DFT results

the Ca-Co-Ir-Pb compound Ca4Co3Ir3Pb2 (R-3m) (2 + 2 superlattice) was studied in DFT (PBEsol), where its V/N equals 18.9 Å^3/atom.

the Ti-Co-Pd-In compound TiCoPdIn (P4/nmm) was studied in PET-OMat-S (machine-learned potential), where its V/N equals 15.4 Å^3/atom.

As measured, Ba2OTe (P4/nmm) has a volume of 31.49 Å³/atom (200 K, diffraction). Ba2OTe (P4/nmm) was studied in HSE06 hybrid DFT, where its V/N equals 32.1 Å^3/atom.

Sr3Pb3Sn2O2 (R-3m) (2 + 2 superlattice) was studied in HISS, where its V/N equals 26.3 Å^3/atom.

the osmium ruthenium nitride OsRuN4 (P2/m) (1 + 1 superlattice) was studied in r2SCAN meta-GGA, where its V/N equals 9.0 Å^3/atom.

Ca2GeN2Rh2Si (P2_1/m) (2 + 2 superlattice) was studied in DFT-LDA, where its V/N equals 15.4 Å^3/atom.

Pd4Si (Cmmm) was studied in r2SCAN meta-GGA, where its V/N equals 15.2 Å^3/atom.

Within PET-OMat-S+D3(BJ) (machine-learned potential), the strontium zirconium nitride SrZrN2 (R-3m) is found to have a V/N of 14.4 Å^3/atom.

Within N12, AgAl2LaPdPt (P2/m) (1 + 1 superlattice) is found to have a V/N of 19.0 Å^3/atom.

BrClCrFIn (Pmmm) (1 + 1 superlattice) was studied in DFT (PBEsol), where its V/N equals 21.2 Å^3/atom.

AsLaRu2Si (I4mm) was studied in MACE-MPA-0 (machine-learned potential), where its V/N equals 18.3 Å^3/atom.

Within DFT (PBEsol), the Gd-Cu compound GdCu2 (Imma) is found to have a V/N of 17.4 Å^3/atom.